Computed values

| formula | space group | system | lab value | theory | volume [Å³/atom] |
|---|---|---|---|---|---|
| C4H5BrClN3 | P-1 | +3% biaxial strain in the (001) plane | unstrained C4H5BrClN3 (P-1): volume 11.97 Å³/atom (158 K, diffraction) | r2SCAN+D3(BJ) | 12.2 |
| MoPtSe3Te | Cm | at p = 1.5 GPa | - | r2SCAN+rVV10 | 21.7 |
| C5H6N2O4 | P-1 | (010)-plane biaxial strain: +2% | unstrained C5H6N2O4 (P-1): volume 9.88 Å³/atom (293 K, diffraction) | r2SCAN+D3(BJ) | 9.4 |
| InAl4P4As | I-4 | - | - | GFN1-xTB (tight binding) | 22.3 |
| NaAu3ZrTe4 | P-42m | - | - | DFT (r2SCAN) | 30.6 |
| PbCd2SeTe2 | I4/mmm | - | - | DFT (r2SCAN) | 28.5 |
| Au2AgSn4 | R-3m | at p = 3 GPa | - | DFT (r2SCAN) | 23.2 |
| Y3Tl | Pm-3m | (111)-plane biaxial strain: -0.75% | - | DFT-PBEsol | 27.1 |
| C7H9N | Fdd2 | at p = 1 GPa | C7H9N (Fdd2) at ambient pressure: volume 9.48 Å³/atom (120 K, diffraction) | HSE06+D3 | 8.4 |
| HfZr2CrC4 | P1 | ordered Cm structure | - | DFT-PBEsol | 11.5 |
| CaPdO3 | P63/mmc | - | - | DFT (r2SCAN) | 12.6 |
| RuSn8 | P-62m | - | - | AM05 | 24.7 |
| Ta3Mo4 | I4/mmm | - | - | DFT-PBEsol | 16.2 |
| CaBi2SnO6 | P-6m2 | - | - | DFT-PBEsol | 15.5 |
| MgAuB4 | P6/mmm | - | - | MS2 | 9.8 |
| ordered Mg0.25Cd0.25Zn0.5O | R3m | +2% uniaxial deformation along [0001] | - | MACE-MPA-0 (machine-learned potential) | 13.5 |
| Ni2InSn | Ama2 | at p = 4 GPa | - | DFT-PBEsol | 15.4 |
| Mg2Ni3O8 | C2/m | - | - | PET-OMat-S+D3(BJ) (machine-learned potential) | 9.6 |
| C6H3I2NSe3 | P-1 | - | - | rVV10 | 18.0 |
| CaMg2Ru | Cmcm | - | - | DFT-PBEsol | 21.6 |
| K2Hf2O5 | C2/m | - | - | SCAN+rVV10 | 17.5 |
| SbS | P-3m1 | - | - | rev-vdW-DF2 | 25.4 |
| Sn2CdBi2 | I4/mmm | - | - | PET-OMat-S (machine-learned potential) | 31.0 |
| BaAlSiF | P4/nmm | - | - | DFT (r2SCAN) | 21.7 |
| VHg5Ag2 | I4/mmm | - | - | PET-OMat-S (machine-learned potential) | 20.7 |
| Fe2In3 | P-3m1 | -1% biaxial strain in the (0001) plane | - | hybrid DFT (HSE06) | 19.7 |
| Hf2WPt | P4/mmm | - | - | DFT-PBEsol | 17.7 |
| PbZrN2 | R-3m | - | - | DFT-PBEsol | 14.5 |
| Y4PSe2O | P2/m | - | - | DFT-PBEsol | 20.4 |
| Cd5Mg3Se6Te2 | R3m | - | - | PET-MAD-S 1.6 (machine-learned potential) | 29.4 |
| Al5GaN5As | P1 | +1.2% biaxial strain in the (001) plane | - | r2SCAN+D3(BJ)-ATM | 12.2 |
| ordered Mn8Sn0.5Ge0.5 | C2/m | +1.2% uniaxial deformation along [010] | - | DFT (r2SCAN) | 11.3 |